Calculated properties

Measurements on TaO2 (I41/a) find a volume of 11.31 Å³/atom (diffraction). DFT-LDA predicts that TaO2 [P-3m1, trigonal] has a cell volume per atom of 12 Å3/atom.